DFT results

When RhGaSb (space group F-43m) is calculated with GGA-PBEsol, the volume per atom is 19.0 Å³ per atom. When GaAlBAs3 (space group Imm2) is calculated with r²SCAN+D3(BJ), the volume per atom is 19.4 Å³ per atom. We ran GGA-PBEsol on TiRu3RhAl3 (space group P4mm) and found that its volume per atom is 13.5 Å³ per atom. When SrRh2Zn2 (space group I4/mmm) is calculated with r2SCAN meta-GGA, the volume per atom is 18.9 Å³ per atom. When Mo3IrPt2 (space group P2/m) is calculated with MACE-MPA-0 (machine-learned potential), the volume per atom is 15.1 Å³ per atom. We ran r2SCAN meta-GGA on PdPtGe (space group P4/nmm) and found that its volume per atom is 15.9 Å³ per atom. When MnSiGe (space group Fmm2) is calculated with GGA-PBEsol, the volume per atom is 12.4 Å³ per atom. When Ti4Nb3Pt2 (space group P-3m1) is calculated with GGA-PBEsol, the volume per atom is 15.8 Å³ per atom. When Fe2CoNiGe8 (space group Immm) is calculated with PET-OMat-S (machine-learned potential), the volume per atom is 17.1 Å³ per atom. We ran GGA-PBEsol on Y2Mn3NiSi4 (space group P-4m2) and found that its volume per atom is 14.9 Å³ per atom. When Tl2RuCl2Br4 (space group C2/m) is calculated with GGA-PBEsol, the volume per atom is 27.0 Å³ per atom. We ran GGA-PBEsol on InAu3Sn (space group Pmmn) and found that its volume per atom is 20.6 Å³ per atom. We ran GGA-PBEsol on MnFe8Pd3 (space group Pmmm) and found that its volume per atom is 12.5 Å³ per atom. We ran HSE06+D3 on MgBi2Te4 (space group R-3m) and found that its volume per atom is 32.1 Å³ per atom. When AgSbS (space group Pnma) is calculated with HSE06 hybrid DFT, the volume per atom is 27.5 Å³ per atom. When La2Ni2Ag (space group P4/mbm) is calculated with r2SCAN meta-GGA, the volume per atom is 21.7 Å³ per atom. When LiTiFePt (space group F-43m) is calculated with PET-OMat-S (machine-learned potential), the volume per atom is 13.3 Å³ per atom. We ran r²SCAN+D3(BJ)-ATM on W4MoS6Te4 (space group Cm) and found that its volume per atom is 21.6 Å³ per atom. We ran GGA-PBEsol on HfIrAl2 (space group Cmcm) and found that its volume per atom is 16.6 Å³ per atom. We ran GGA-PBEsol on Ga5N3As2 (space group C2) and found that its volume per atom is 15.1 Å³ per atom. We ran DFT-LDA on Mn4Fe3RuNi4Ga4 (space group P-43m) and found that its volume per atom is 11.3 Å³ per atom. In the lab, CaLu2O4 (Pnma) shows a volume of 13.29 Å³/atom (diffraction). When CaLu2O4 (space group Cmcm) is calculated with MACE-MPA-0 (machine-learned potential), the volume per atom is 13.4 Å³ per atom. When Ta3WRu2 (space group Imma) is calculated with r²SCAN+D3(BJ)-ATM, the volume per atom is 15.9 Å³ per atom. When WN2 (R-3m) is measured, the volume is 13.18 Å³/atom (diffraction). When WN2 (space group P6422) is calculated with GGA-PBEsol, the volume per atom is 20.8 Å³ per atom.